Our DFT code (PBEsol) gives SiC: 4H-SiC with 2 N and 1 H added, and 3 C removed, in charge state +1, structure 554d36 an energy change from the start of -2.22 eV.
DFT (r2SCAN) predicts that cubic cobalt actinium oxide CoAcO₃ (space group Pm3̄m) has an average volume per atom of 12 Å3/atom.
r2SCAN+rVV10 predicts that tetragonal Th₂SbN₂ (space group I4/mmm) has an average volume per atom of 22 Å3/atom. As measured, Th2SbN2 (I4/mmm) has a volume of 22.25 Å³/atom (diffraction).
r2SCAN+rVV10 gives rhombohedral LuSI (space group R3̄m) an average volume per atom of 30 Å3/atom.
DFT (r2SCAN) gives hexagonal gold oxide Au₃O (space group P6₃/m) an average volume per atom of 16 Å3/atom.
r2SCAN+rVV10 gives orthorhombic RbSnBrCl₂ (space group Pnma) a net spin moment of 0.0 μ_B/atom.
DFT (r2SCAN) gives tetragonal europium titanium oxide Eu₂TiO₄ (space group I4/mmm) a ΔEf of -3.4 eV/atom.
r2SCAN+rVV10 predicts that elpasolite Cs₂NaScCl₆ has an average volume per atom of 28 Å3/atom.
effective-mass theory with HSE06 parameters and dopant level gives Ga-doped Si with a dopant concentration of 4×10¹⁴/cm³ and +0.45% strain (remark: the next with an even envelope) a level spacing ΔE (ground to next level) of 32.9 meV.
DFT (PBE) predicts that CsPt3 (space group P63/mmc) has a net spin moment of 0.0 μ_B/atom.
VASP (rev-vdW-DF2) predicts that TON-type SiO2 at 313 K and 5.5 bar (CF4 alone) has a heat of adsorption of 32.5 kJ mol⁻¹.
DFT (PBE) predicts that the Y-containing Σ = 5 (310) CSL boundary in Cu has a grain boundary energy of -0.803 J/m2, a grain-boundary segregation energy E_seg of -2.18 eV per solute, a segregation energy of the least strongly bound solute atom of -2.18 eV and a grain boundary excess length of 1.34 Å.
r2SCAN+rVV10 predicts that tetragonal rubidium lead chloride RbPb₂Cl₅ (space group I4/mcm) has a net spin moment of 0.0 μ_B/atom.
DFT (r2SCAN) predicts that a tetragonal calcium palladium silicide Ca₃Pd₄Si₄(0 0 1) slab (space group I4/mmm) has a vacuum work function of 2.5 eV.
DFT (r2SCAN) predicts that tetragonal La-Pd-Bi compound LaPdBi₂ (space group P4/nmm) has a density ρ of 10.00 g cm⁻³, an energy relative to competing phases of 23 meV atom⁻¹, a cohesive energy per atom of 3.95 eV/atom and a DOS at the Fermi level of 0.62 per eV per atom.
r2SCAN+rVV10 predicts that tetragonal LaSbS (space group I4/mmm) has an average volume per atom of 26 Å3/atom.
HSE (33% exact exchange) defect energies in mass action predicts that ZnTe, doped with 10^20.3 cm⁻³ P, grown at 1000 °C with anion share 0.5 has a log10 p (cm^-3) of 20.27 and a log10 of the compensating charge concentration in cm⁻³ of 18.87.
Our DFT code (PBEsol) gives Cu: the Cu(111) surface with 1 Cl, 2 O and 1 H added, structure b113ee an energy change from the start of -0.80 eV.
DFT (PBE) predicts that a tetragonal Th-Hg compound Th₂Hg(0 0 1) slab (space group I4/mcm) has a γ_surf of 1.0 J/m2.
r2SCAN+rVV10 predicts that a monoclinic zirconium telluride Zr₁₁Te₈(1 0 1) slab (space group P2/m) has a vacuum work function of 3.9 eV.
the study of a defect (r2SCAN, against HSE06's band edges) gives the Hᵢ defect in half-Heusler LiMgSb a defect formation energy for a midgap Fermi level, minimized over the allowed atomic chemical potentials of 2.07 eV and a defect formation energy of interstitial hydrogen in the +1 charge state for EF at the top of the valence band of 1.30 eV.
r2SCAN+rVV10 gives trigonal gallium aluminum tungsten oxide GaAlWO₆ (space group P312) an average volume per atom of 10 Å3/atom.
hybrid DFT (HSE06) gives monoclinic sodium scandium bromide Na₃ScBr₆ (space group C2) a calculated VBM–CBM gap of 4.7 eV.
r2SCAN+rVV10 gives tetragonal cesium palladium chloride Cs₂PdCl₄ (space group I4/mmm) a density ρ of 3.39 g cm⁻³, an energy relative to competing phases of 11 meV atom⁻¹ and a cohesive energy per atom of 3.29 eV/atom. Experiment gives Cs2PdCl4 (tetragonal, P4/mmm) a density of 3.39 g/cm³.
r2SCAN+rVV10 gives rhombohedral indium chloride InCl₃ (space group R3̄c) an average volume per atom of 24 Å3/atom.
Our DFT code (PBEsol) gives GaN: GaN with 2 Ga and 1 Mg added, in charge state +2, structure 30cc0e an energy change from the start of -0.78 eV.
HSE06+D3 predicts that ZnAl2Te4 (space group I-4) has a calculated lowest direct bandgap of 2.55 eV, a density ρ of 5.15 g cm⁻³ and an energy relative to competing phases of -31 meV atom⁻¹. In experiments on it, the density is 4.95 g/cm³ (defect chalcopyrite, structure assignment uncertain).
r2SCAN+rVV10 gives the (110) surface of YZrTe (space group I4/mmm) a γ_surf of 1.3 J/m2.
DFT (r2SCAN) predicts that tetragonal BaRh₂GeSi (space group I4mm) has a ΔEf of -0.9 eV/atom.
DFT (r2SCAN) gives tetragonal calcium iron iridium silicide CaFeIrSi₂ (space group I4̄m2) (non-spin-polarized) a density ρ of 7.15 g cm⁻³, a cohesive energy per atom of 5.29 eV/atom and a DOS at the Fermi level of 0.67 per eV per atom.
DFT (r2SCAN) predicts that monoclinic Fe₂SbTe₃ (space group Pm) has a ΔEf of 0.0 eV/atom.
DFT (r2SCAN) predicts that tetragonal potassium lithium oxide KLiO (space group P4/nmm) has a ΔEf of -1.6 eV/atom.